PdGeSe₄, neutral V_Se defect (next to 2 Ge and 1 Pd) in a sheet, 36-atom host supercell by r2SCAN => height between the outermost atoms 3.104 Å, mean outward shift of the defect site's first shell of neighbours 0.202 Å, largest shift of a host atom 0.385 Å
A15 Nb₃Ir by HSE12s => density of states within about 0.4 eV of the Fermi level 0.523 states/eV per atom
TiTa5W6 (space group C2/m), neutral Ta vacancy (site 2 of 3), 24-atom cell by r2SCAN => mean outward shift of the defect site's first shell of neighbours -0.076 Å, largest shift of a host atom 0.081 Å
tetragonal TiCu₂Al (space group P4mm, no. 99), neutral V_Ti defect (site 2 of 3), 48-atom supercell, referenced to the pure elements by r2SCAN+D3(BJ) (remark: doubtful) => formation energy 3.67 eV
tetragonal silver aluminum telluride (AgAlTe₂) (space group I4̄2d, no. 122), Sn_Ag defect, on 1 of 8 sublattice sites by SevenNet-l3i5+D3(BJ) (machine-learned potential) => substitution energy 0.61 eV
(110)-oriented tetragonal Ta₃Mo₂Fe surface (space group P4/mmm, no. 123), 8.9 Å thick by r2SCAN => mean distance to the nearest neighbour 2.662 Å, distance between the film's outermost nuclei 6.769 Å, shortest distance between two atoms 2.576 Å
HfZr3S6Se2 (space group P2/m) by r2SCAN+D3(BJ)-ATM => calculated widest gap near the Fermi level 0.848 eV, calculated gap between filled and empty levels 0.848 eV
La2GaAl5 (space group Amm2), Si substituting for Ga, 1 in 4 by LDA (remark: doubtful: it includes the strain energy of another functional's geometry) => substitution energy 0.01 eV
(100)-oriented monoclinic InGa₃Al₂N₆ surface (space group C2, no. 5), 9.6 Å thick by optPBE-vdW => electron affinity 4.40 eV
monoclinic SrSnGeO₅ (space group C2/c, no. 15) by optB88-vdW => calculated widest gap near the Fermi level 2.641 eV, calculated gap between filled and empty levels 2.641 eV
cubic samarium nitride (SmN) (space group Fm3̄m, no. 225) by optB86b-vdW+U => density of states within about 0.4 eV of the Fermi level 1.848 states/eV per atom, spin polarisation near the Fermi level 98.24 %, largest spin moment on one atom 5.009 μB; vs expt.: ordered moment = 0.035 μB (for Sm)
(010)-oriented orthorhombic SnPtO₄ surface (space group Cmmm, no. 65), 13.2 Å thick by r2SCAN+D3(BJ)-ATM => surface energy 1.43 J/m²
cubic Nb₃Zn (space group Pm3̄n, no. 223), Hg_Zn defect, on 1 of 8 sublattice sites by HSE06 => density of states within about 0.4 eV of the Fermi level 0.935 states/eV per atom
monoclinic Ge₅Si (space group C2, no. 5), neutral V_Ge defect (site 2 of 6), 48-atom host supercell by r2SCAN => mean outward shift of the defect site's first shell of neighbours -0.266 Å, largest shift of a host atom 0.431 Å
cubic Ta₃Pd (space group Pm3̄n, no. 223), neutral V_Pd defect, 32-atom host supercell by HSE06 => density of states within about 0.4 eV of the Fermi level 0.722 states/eV per atom
Ta3W4 (space group I4/mmm) by PBEsol => lowest optical phonon at the zone centre (negative if imaginary) 71.45 cm⁻¹
(110)-oriented tetragonal Sn₄BiTe₅ surface (space group I4/m, no. 87), 7.0 Å thick by LDA => work function 4.00 eV
(110)-oriented cubic NbMnFeAl surface (space group F4̄3m, no. 216), 4.2 Å thick by PBEsol => mean distance to the nearest neighbour 2.425 Å, distance between the film's outermost nuclei 2.458 Å, shortest distance between two atoms 2.390 Å
Ba4Ca5 (space group I4/mmm) by MS0 => density of states within about 0.4 eV of the Fermi level 1.400 states/eV per atom
(001)-oriented tetragonal WMo₂O₆ surface (space group P4₂/mnm, no. 136), 4.0 Å thick by HSE06 => calculated band gap 0.00 eV
trigonal TaSn₂S₃Se₃ (space group P3m1, no. 156), neutral S_Se defect (site 1 of 3), 36-atom supercell, referenced to the pure elements by rVV10 => formation energy -0.42 eV
orthorhombic CsBi₂F₇ (space group Cmmm, no. 65) by PBEsol => transverse speed of sound in a polycrystal 1.712 km/s, elastic Debye temperature 212.7 K
tetragonal Nb₅Mo₄Al (space group P4/mmm, no. 123), neutral Cᵢ defect, 40-atom supercell, referenced to the pure elements by PBEsol => formation energy 0.51 eV
Bi₂Sb₂S₃Se₃, P_Sb defect (6-fold site) in a sheet, on 1 of 12 sublattice sites by HSE06 (remark: doubtful: it includes the strain energy of another functional's geometry) => substitution energy 0.57 eV